Computed values

| formula | symmetry | system | method | mean atomic volume [A^3/atom] | lab value |
|---|---|---|---|---|---|
| MgCo4O5 | R3m, no. 160 | - | rigid-ion Morse (force field) | 12 | - |
| BaCdAsF | P4/nmm, no. 129 | uniaxial [001] strain of +3% | rev-vdW-DF2 | 24 | - |
| LaSc2Ga3N6 | P3m1 | - | PBEsol | 11 | - |
| InGa3Sb4 | Pmm2, no. 25 | - | PBE | 31 | - |
| zinc-blende gallium monoarsenide | - | under biaxial strain of -1.5% in the (110) plane | bond-order (force field) | 22 | unstrained GaAs (F-43m): volume = 22.59 Å³/atom (diffraction) |
| Ga3Sb2As | Imm2, no. 44 | - | PBE | 28 | - |
| NbVN2 | P-6m2, no. 187 | - | r2SCAN | 10 | - |
| SnSi7C8 | Pm, no. 6 | under biaxial strain of +0.75% in the (001) plane | PBE | 11 | - |
| HfSSe | P-3m1, no. 164 | under an applied pressure of 2 GPa | PET-OMat-S+D3(BJ) (machine-learned potential) | 22 | - |
| ditantalum pentoxide | Cm, no. 8 | - | WC | 13 | Ta2O5 (Pmmm): volume = 12.73 Å³/atom (diffraction) |
| Ca2SO | P4/mmm, no. 123 | - | PBEsol | 18 | - |
| ZrSSe | P3m1, no. 156 | - | LDA | 22 | - |
| indium gallium zinc oxide | R3m, no. 160 | under biaxial strain of -0.8% in the (0001) plane | PET-OMat-S+D3(BJ) (machine-learned potential) | 12 | - |
| Ge2SeTe | R-3m, no. 166 | - | PBEsol | 24 | - |
| gallium sesquioxide | R-3, no. 148 | - | SevenNet-0 (machine-learned potential) | 11 | Ga2O3 (C2/m): volume = 10.44 Å³/atom (273 K, diffraction) |
| Ni4Ag5Sn3 | P3m1, no. 156 | under an applied pressure of 3 GPa | PBEsol | 15 | - |
| Sr2AlBiO6 | Fm-3m | - | CHGNet 0.3.0 (machine-learned potential) | 13 | - |
| Ga | I-43d | - | PBEsol | 18 | Ga (Cmcm): volume = 18.63 Å³/atom (220 K, diffraction) |
| Sr2TiNbO6 | I4/m, no. 87 | - | AM05 | 12 | - |
| Ni2InSn | Fm-3m, no. 225 | under biaxial strain of +2% in the (001) plane | PBE | 16 | - |
| ZrTi3O8 | Cm | +1% uniaxial strain along [100] | PET-MAD-S 1.6+D3(BJ) (machine-learned potential) | 12 | - |
| PtCuAl4 | P4/mmm | at 2.5 GPa | PW91 | 17 | - |
| B4 magnesium monoxide | - | - | r²SCAN+D3(BJ) | 12 | MgO (Fm-3m): volume = 9.35 Å³/atom (300 K, diffraction) |
| Hf2SiN4 | Fd-3m, no. 227 | - | MACE-MPA-0 (machine-learned potential) | 12 | - |